Computed values

Calculations on a sheet of GaS (on the lattice of GaSe) with HSE06@PBE yield a calculated band-gap energy of 2.43 eV.

Calculations on HfNbO₄ in Pmn2₁ with PET-OMat-S (machine-learned potential) yield a B0 of 209 GPa.

With DFT (PBEsol), we obtain for 4H-Si a hole effective mass (harmonic mean over directions) of 0.285 m0. Experiment gives Si (Fd-3m) a hole mass of 0.54 m_e.

Calculations on tetrataenite (FeNi) (-3% uniaxial strain along [110], other dimensions held) with DFT (PBEsol) yield a net spin moment of 1.53 μB/atom. In the lab, unstrained FeNi (alloy, Fm-3m) shows a saturation moment per atom of 1.64 μB (magnetic induction).

Calculations on SnSi₃O₈ in C2 (-0.5% uniaxial strain along [001]) with DFT-LDA yield a hole effective mass (harmonic mean over directions) of 3.284 m0, an energy relative to the unstrained structure of 0.131 meV per atom and a longitudinal stress in uniaxial tension (+) or compression (−) of -0.195 GPa.

Calculations on KScZr₂O₆ in P4/mmm with MACE-MPA-0 (machine-learned potential) (remark: without LO-TO splitting) yield a top zone-centre optical mode of 827 cm^-1.

Calculations on Sn₂MgO₃ in Cmme with DFT-LDA yield a heat of formation of -1.66 eV/atom.

Calculations on CuZn₃O₄ in Imm2 with DFT (PBEsol) yield a theoretical density of 5.988 g/cc, a mean nearest-neighbour distance of 1.986 angstrom, a unit cell dimension a of 3.421 angstrom, a lattice constant b of 8.639 angstrom, a unit-cell edge length c of 6.074 angstrom and a mean bond length between the Cu site and its 5 nearest neighbours of 2.037 angstrom.